| Crystal | Space group | System | Theory | Volume [Å³ per atom] | measured |
|---|---|---|---|---|---|
| Co2Si | Fm-3m | - | PET-OMat-S (machine-learned potential) | 12 | Co2Si (Pnma): volume 10.89 Å³/atom (diffraction) |
| InMoTiC | P-6m2 | - | HSE | 14 | - |
| Mg4STe3 | Cm | +1% biaxial strain in the (001) plane | r²SCAN | 31 | - |
| TaO | R-3m | at 16 GPa | MACE-MPA-0 (machine-learned potential) | 11 | TaO (Fm-3m) at ambient pressure: volume 10.81 Å³/atom (diffraction) |
| GaCdAsO | R3m | - | r²SCAN | 20 | - |
| Au2RhSc | P4/mmm | +3% uniaxial strain along [110] | MS2 | 16 | - |
| AgAuCa2 | P4/mmm | - | rev-vdW-DF2 | 24 | - |
| SrAlN | P4/nmm | - | HSE | 19 | - |
| RbNS3 | R3m | - | GGA-PBEsol | 24 | - |
| In5Pd2Sr | Immm | - | r²SCAN | 24 | - |
| Ga3Cu2La | P6/mmm | - | TM | 17 | - |
| Al2GaInN4 | I-42m | -1.2% biaxial strain in the (001) plane | r²SCAN | 12 | - |
| RhRuZrSc | P4mm | - | r2SCAN+rVV10 | 17 | - |
| ordered Ba0.25Ca0.75Ge2 | R32 | - | GGA-PBEsol | 24 | - |
| 2H-ZnSe | - | -0.5% uniaxial strain along [11-20] | PET-OMat-S (machine-learned potential) | 24 | unstrained ZnSe (P63mc): volume 22.39 Å³/atom (diffraction) |
| InCoCu2Sn8 | I4/mmm | - | r²SCAN | 23 | - |
| Al2Fe | Fmmm | - | HSE | 16 | - |
| GaAgMg2Te4 | I-42m | +3% uniaxial strain along [001] | r²SCAN | 32 | - |
| Ir4Ga3Al | P4/mmm | - | r2SCAN-L | 14 | - |
| Ti2PdN | P63/mmc | - | mBEEF | 13 | - |
| Sr2RbCsP2 | P4mm | - | GGA-PBEsol | 37 | - |
| ordered ScSe0.5Te0.5 | R-3m | - | HSE | 23 | - |
| Al3PtLa2 | R-3m | - | MS2 | 21 | - |
| BiNa2CsBr6 | R3 | -1.2% biaxial strain in the (0001) plane | WC | 35 | - |